Calculated properties

Q: What does rigid-ion Morse (force field) give for orthorhombic perovskite zinc metagermanate?
A: The V/N is 9.3 Å³ per atom.

Task: estimate the MACE-MPA-0 (machine-learned potential) result for monoclinic GeO8Si2Sn [Pm, no. 6].
Answer: V/N 9.5 Å³ per atom

Task: estimate the rigid-ion Morse (force field) result for akimotoite (magnesium metasilicate) (under biaxial strain of +3% in the (0001) plane).
Answer: V/N 9.7 Å³ per atom
Measurements on unstrained MgSiO3 (R-3) find a volume of 8.75 Å³/atom (diffraction).

Q: What does GGA-PBE give for VO [I4/mmm]?
A: The V/N is 9.7 Å³ per atom.
Experimentally, VO (Fm-3m) has a volume of 8.57 Å³/atom (diffraction).